Within r2SCAN meta-GGA, MgCoSi2 [Cmcm] is found to have a G of 72 GPa and a tensile modulus of 179 GPa.
Within r2SCAN+U, the (0001) surface of Ti2V4O9 [P-3c1] (remark: with the H2O split) is found to have a H2O adsorption energy at a metal or metalloid cation site of -0.92 eV and an adsorption energy difference (H2O minus NH3) at a metal or metalloid cation site of 0.06 eV.
BiOS [I4/mmm] was studied in r2SCAN+rVV10, where its shallow-acceptor binding energy (hydrogenic effective-mass model) equals 6.0 meV, its effective Bohr radius of a hydrogenic acceptor equals 22.6 angstrom, its shallow-donor binding energy in the hydrogenic effective-mass approximation equals 4.2 meV, its hydrogenic donor radius equals 37.2 angstrom and its static relative permittivity εr screening a point charge equals 48.2.
Within r2SCAN meta-GGA, K2Mo3O10 [C2/c] is found to have a formation energy from the elements of -2.21 eV per atom.
The (210) face of SnSb4Se8 [F-43m] was studied in r2SCAN+rVV10, where its surface formation energy equals 0.25 J m-2.
KCu2Se2 [I4/mmm] was studied in r2SCAN meta-GGA, where its volume equals 21.4 A^3/atom. As measured, KCu2Se2 (Fmmm) has a volume of 21.91 Å³/atom (diffraction).
KTa2Te4 [C2/m] was studied in r2SCAN meta-GGA, where its calculated density equals 7.14 g cm⁻³, its energy relative to the most stable decomposition products equals 12 meV/atom, its cohesion energy equals 4.31 eV per atom and its density of states at the Fermi energy equals 0.51 per eV per atom.
AuIn32As7P24 [Cmm2] was studied in HSE06 hybrid DFT, where its theoretical energy gap equals 0.64 eV.